* AsNbS4 in Cm, 2D sheet, 1L: DFT-PBEsol (remark: doubtful) workfunction 6.0 eV
* Ti2MnFe in P4/mmm, Au at the Fe position (AuFe), (001)-oriented, in-plane biaxial strain of +1.5%, 1 of 8 sites doped: DFT (r2SCAN) (remark: doubtful) near-Fermi-level density of states (DOS, window half-width ≈ 0.4 eV) 0.653 states/eV per atom, spin polarisation near the Fermi level -44.85 %, total magnetic moment per cell 6.103 Bohr magnetons, maximum local spin moment 1.704 Bohr magnetons
* Mg3ZnSe4 in P-43m: PET-OMAD-S (machine-learned potential) B0 49 GPa
* Zr3TiPt4Si4 in Pm, neutral vacancy on the Zr sublattice (VZr) (next to 6 Pt, 5 Si and 4 Zr), supercell size: 24 atoms: DFT (r2SCAN) avg. 1NN radial relaxation around the defect (+ outward, − inward) -0.028 Å, greatest distance moved by any host atom 0.133 Å
* In2Al2P3As in Pmm2: DFT (r2SCAN) total (electronic + ionic) dielectric constant 11
* α-cristobalite SiO2 in P43212, (100) surface, 5.1 Å film: HSE06@PBE ionisation energy 9.9 eV; vs experiment: SiO2 (amorphous): ionisation energy 9.4 eV
* CoNiGeSi in Pmc21: RPBE (remark: doubtful: it includes the strain energy of another functional's geometry) E_form -0.3 eV/atom
* (100) double perovskite strontium magnesium tungstate surface in I4/m, film thickness 5.5 Å: DFT-PBEsol CBM depth below vacuum 2.2 eV
* HgAlInTe4 in C2: SCAN theoretical bandgap energy 1.2 eV
* ordered Ta0.5Nb0.5N in Pmm2, P at the N position (PN) (next to 2 Nb and 4 Ta), 1 out of 16: DFT (LDA) substitution energy E_sub 3.5 eV
* HgIn2 in I4/mmm, Cd at the In position (CdIn), x_Cd = 5.56%: DFT-PBEsol near-Fermi-level density of states (DOS, window half-width ≈ 0.4 eV) 0.392 states/eV per atom
* ordered Si0.5Ge0.5 in P1, neutral Ge-on-Si antisite defect (GeSi) (site 1 of 5), supercell size: 30 atoms: DFT-PBEsol avg. 1NN radial relaxation around the defect (+ outward, − inward) 0.040 Å, greatest distance moved by any host atom 0.041 Å
* Bi4Sb4Se3STe8, 2D sheet: HSEsol (remark: doubtful) CBM depth below vacuum 4.2 eV
* (101) rutile titanium(IV) oxide surface, film thickness 9.9 Å: DFT-PBEsol theoretical minimum direct band gap 2.138 eV; vs experiment: bulk TiO2 (rutile, P42/mnm): smallest direct gap 3.2 eV
* HfTiW4 in F-43m, neutral Ti vacancy, 24-atom cell: AM05 near-Fermi-level density of states (DOS, window half-width ≈ 0.4 eV) 0.743 states/eV per atom
* Zr5TiN6 in Pmmm, Hf at the Zr position (HfZr) (site 1 of 3), 1 out of 10: PET-OMat-S (machine-learned potential) substitution energy E_sub -0.1 eV
* BiSeI in Pnma: DFT (r2SCAN) cell length a 8.957 Å, lattice parameter b 4.258 Å, cell length c 11.04 Å, D_calc 6.545 g/cm^3, mean distance to the closest neighbouring atom 2.889 Å, shortest interatomic distance d_min 2.718 Å; vs experiment: a = 8.707, b = 4.22, c = 10.584 Å (on the paper's own axes), density 7.16 g/cm³ (298 K, X-ray)
* NbTiO4 in I-4m2: DFT-PBE cell length a 3.922 Å, cell length c 9.777 Å, D_calc 4.522 g/cm^3, mean distance to the closest neighbouring atom 2.004 Å, shortest interatomic distance d_min 2.002 Å
* GaAl2 in I4/mmm: DFT-PBE (remark: doubtful) mean carrier speed at the Fermi energy 11.82 10⁵ m/s
* hcp Pd in P63/mmc, (10-10) surface, 14.4 Å film: BLYP (remark: doubtful) specific surface energy 0.9 J/m2; vs experiment: Pd (fcc, Fm-3m): mean surface energy 2.1 J/m²
* LaPt3Si in Pmm2: DFT (r2SCAN) near-Fermi-level density of states (DOS, window half-width ≈ 0.4 eV) 0.487 states/eV per atom
* hexagonal LiO in P63/mmc, neutral Li vacancy (site 1 of 2), 32-atom cell: DFT (r2SCAN) total magnetic moment per cell 1 Bohr magnetons, maximum local spin moment 0.067 Bohr magnetons
* (001) K2MgH2F2 surface in I4/mmm, film thickness 13.3 Å: HSE06@PBE ionisation energy 5.1 eV
* SnBiSbTe4 in R3m: PBE0 theoretical max. energy gap near EF 1.039 eV, theoretical energy gap between occupied and unoccupied states 1.039 eV
* (100) orthorhombic platinum monosilicide surface, film thickness 5.6 Å: DFT-PBEsol near-Fermi-level density of states (DOS, window half-width ≈ 0.2 eV) 0.573 states/eV per atom
* (11-20) MgScGaO4 surface in R3m, film thickness 4.9 Å: DFT (r2SCAN) ionisation energy 5.8 eV
* NbSeTe in P-6m2: DFT-PBE (remark: doubtful) near-Fermi-level density of states (DOS, window half-width ≈ 0.4 eV) 0.807 states/eV per atom
* Ta2O5 (ditantalum pentoxide) in C2/m, (001)-oriented surface, film thickness 3.4 Å: HSE06@PBE ionisation energy 6.4 eV
* (001) scheelite-type barium tungsten oxide surface, film thickness 9.7 Å: optB88-vdW CBM depth below vacuum 2.4 eV
* beta-Ge3N4 in P63/m, (0001) surface, 6.2 Å film: PBEsol+D3(BJ) ionisation energy 6.0 eV
* ZrCuSiP in P4/nmm, neutral vacancy on the Zr sublattice (VZr), 32-atom simulation cell, with respect to the elemental phases: MACE-MPA-0 (machine-learned potential) defect formation enthalpy ΔHf 4.4 eV
* Al7GaTe4Se4 in R3m: PET-OMat-S+D3(BJ) (machine-learned potential) Voigt–Reuss–Hill shear modulus 15.87 GPa, modulus of elasticity (Hill average) 39.72 GPa, stiffness matrix element C11 77.43 GPa, stiffness matrix element C12 20.95 GPa, stiffness matrix element C13 8.51 GPa, stiffness matrix element C33 33.08 GPa